First-principles data

1. MgZnSe2 (Cm), Ni_Zn (site 1 of 2), +0.8% equibiaxial strain in (10-10) ∥ cubic {211}, replacing 1 in every 8: hybrid DFT (HSE06) calculated gap between filled and empty levels 1.959 eV, net spin moment of the cell 2 μB, largest spin moment on one atom 1.617 μB
2. Mo5Si3 (C2/c), Au_Mo (6-fold site), 1 out of 20: DFT (PBEsol) substitution energy 2.2 eV
3. V3Zn3Al (P63/m), (0001) slab, 6.5 Å slab: PET-OMAD-S (machine-learned potential) surface energy 1.8 J/m²
4. Pb2HgS2I2 (C2/m), (010) surface, 6.6 Å film: hybrid DFT (HSE06) surface energy 0.2 J/m²
5. Ir2ZnGa (P4/mmm), (110) surface, 10.6 Å film: HISS calculated band gap 0.0 eV
6. Zn2SiO5 (Cm), Cu_Zn, 1 out of 8: PBEsol+U (remark: doubtful) calculated widest gap near the Fermi level 1.683 eV
7. BaSrCu6O8 (Immm): DFT (r2SCAN) density 5.409 g/cm³, mean distance to the nearest neighbour 2.021 Å, lattice constant a 5.487 Å, lattice constant b 7.517 Å, lattice constant c 10.93 Å, mean distance from Ba to its 8 nearest neighbours 2.797 Å
8. D019 YAl3: LAK density of states within about 0.4 eV of the Fermi level 0.300 states/eV per atom
9. Sn2S3Se (Cm), isolated sheet, number of layers: 1: rev-vdW-DF2 energy of formation -0.4 eV per atom
10. CsKHf2Te4 (Pm): HISS calculated band gap 0.0 eV
11. FeCr2Te4 (C2/m): DFT (PBEsol) lattice constant a 12.85 Å, lattice constant b 3.924 Å, lattice constant c 6.710 Å [observed: b = 3.938 Å (300 K, synchrotron powder XRD, on the paper's own axes)]
12. La4Zn3Ga (R-3m), (11-20) slab, 13.1 Å slab: DFT (PBEsol) (remark: doubtful: the cell's symmetry or starting geometry may have kept it from a lower structure) work function 3.1 eV
13. K2NiF4-type Ca2SiO4, Au_Ca, 1 out of 10: DFT (PBEsol) substitution energy 8.6 eV
14. HfS (I41md), (110) slab, 8.3 Å slab: DFT (r2SCAN) (remark: doubtful: the gap is so narrow that the bands may be crossed or inverted) calculated band gap 0.1 eV
15. TiW2Mn (F-43m): DFT (r2SCAN) bulk modulus 252 GPa
16. SrGa6 (P4/mmm), neutral Sr interstitial, 28-atom cell, Sr-rich: hybrid DFT (HSE06) (remark: doubtful: it includes the strain energy of another functional's geometry) defect formation energy 3.7 eV
17. BaLaNi2As2 (P-3m1), Sb_As, 1 out of 8: r²SCAN+rVV10 substitution energy 0.7 eV
18. LaCoNiAs2 (Cmme), Si substituting for As (4-fold site), 1 in 12: DFT (r2SCAN) density of states within about 0.4 eV of the Fermi level 0.600 states/eV per atom
19. Hf2CBi (P63/mmc): SevenNet-0 (machine-learned potential) volume 18 Å³ per atom
20. VCr2Mn (I4/mmm), (100) slab, 4.0 Å slab: DFT (r2SCAN) calculated band gap 0.0 eV
21. SrIrZn2 (R-3m), (11-20) slab, 6.4 Å slab: DFT (PBEsol) calculated band gap 0.0 eV
22. Cd5Se4Te (I-4), (100) slab, 14.6 Å slab: DFT (r2SCAN) surface energy 0.6 J/m²
23. HfTiFe2Ir2Ga2 (P-4m2), neutral Hf_Fe, 32-atom cell, chemical potentials of the pure elements: DFT (r2SCAN) (remark: doubtful) defect formation energy 1.3 eV
24. TiCrC2 (P63/mmc): MS1 density of states within about 0.4 eV of the Fermi level 0.202 states/eV per atom